Simulation summary

Formula, Space group, System, Theory, Remark, Result, observed
Nb6GaSn, Pm-3, (321) surface, DFT-r2SCAN, -, surface energy 2.09 J m-2, -
Mg8PSb15Sn8, No. 5, -, Slack's formula on r2SCAN's elastic constants, -, Slack-model lattice thermal conductivity κL at 300 K 0.9 W/m-K, -
Ge5Ir4, No. 116, -, DFT-r2SCAN, -, magnetization M 0.00 Bohr magnetons per atom, -
ordered Ge0.3125Si0.6875, No. 1, -, DFT-HSE06, -, theoretical Eg (direct) 1.41 eV, -
CuGa5O8, No. 216, interstitial Cd, DFT-r2SCAN, with one Cu atom pushed out of its site, volume change on inserting one Cd atom 27.7 Å3, -
C3TaV5(10-1) slab, No. 12, -, DFT-r2SCAN, -, surface energy 3.06 J m-2, -
Ga27As25N2, P1, -, DFT-r2SCAN, -, B0 76 GPa, -
In3SbSe2, No. 71, -, DFT-r2SCAN, -, ρ 6.59 g/cm3; energy relative to competing phases 101 meV/atom; cohesive energy per atom 2.90 eV per atom; N(EF) 0.28 per eV per atom, -
N2NbTi, No. 123, -, DFT-r2SCAN, -, B0 312 GPa, -
Ba5Co4MnO14, P21, interstitial Ca, r2SCAN+U, -, Eb of one added Ca atom 3.62 eV; voltage on addition of one Ca atom 1.81 V; volume change on inserting one Ca atom 17.5 Å3; change in total cell magnetisation on addition of one calcium atom -2 μ_B, -
cobalt diphosphide, No. 14, -, DFT-HSE06, -, theoretical Eg (direct) 0.77 eV, "band gap 0.34 eV (powder, temperature dependence of resistivity)"
BaNbO6SrZr, No. 216, -, r2SCAN+rVV10, -, ρ 6.03 g/cm3; energy relative to competing phases 44 meV/atom; cohesive energy per atom 6.78 eV per atom; N(EF) 0.22 per eV per atom, -
Hf2Ge, I4/mcm, (101) surface, DFT-PBEsol, -, electron work function 3.59 eV, -
CaGeO8P2, No. 15, -, r2SCAN+rVV10, -, enthalpy of formation -2.58 eV per atom, -
AgInSeTe, No. 24, -, DFT-r2SCAN, -, cell volume per atom 31.0 A^3/atom, -
As16GaMg8Sn7, No. 82, -, HSEsol, -, cell volume per atom 26.7 A^3/atom, -